At the SevenNet-l3i5+D3(BJ) (machine-learned potential) level, 2H-WSe2 (P63/mmc) (+0.5% biaxial strain in the (0001) plane) shows a ΔE vs. the undeformed cell of 0.691 meV/atom and a ⟨σ_∥⟩ (tension positive) of 1.088 GPa.

According to SevenNet-0 (machine-learned potential), HfO₂ (hafnium oxide) (I4₁/amd, No. 141) (in the unit cell of TiO₂) (remark: without LO-TO splitting) has a top zone-centre optical mode of 851 cm^-1. Experimentally, unstrained HfO2 (P21/c) has a highest zone-centre phonon of 773 cm⁻¹ (Raman scattering).

At the GGA-PBE level, wurtzite InSb (P63mc) (+2% biaxial strain in the (10-10) plane, other dimensions held) shows a mean nearest-neighbour distance of 2.898 angstrom, a shortest Sb–neighbor distance in the first coordination shell of 2.898 angstrom and a maximum distance from Sb to its first-shell neighbors of 2.929 angstrom.

At the HSE06 level, VFeP2S6 (C2) (+2% biaxial strain in the (001) plane) shows a largest local magnetic moment (spin contribution) of 3.491 Bohr magnetons.

At the PBE+rVV10L level, 4H-silicon carbide shows a reciprocal of the direction-averaged inverse hole effective mass of 0.620 m_0. When it is measured, the hole mass is 1 m_e (4H, 300 K).

According to GGA-PBEsol, TiZrHfPb₃O₉ (P3m1, No. 156) (under biaxial strain of +2% in the (0001) plane) has a reciprocal of the direction-averaged inverse hole effective mass of 0.700 m_0, a ΔE vs. the undeformed cell of 9.161 meV/atom and a ⟨σ_∥⟩ (tension positive) of 5.550 GPa.

At the r²SCAN level, Mg₄IBr₇ (Cm, No. 8) shows a CBM effective mass of 0.31 m_0.

According to LAK, VInTe₄ (P2₁/m, No. 11) (ferromagnetic) has a magnetic moment per atom of 0.24 Bohr magnetons per atom.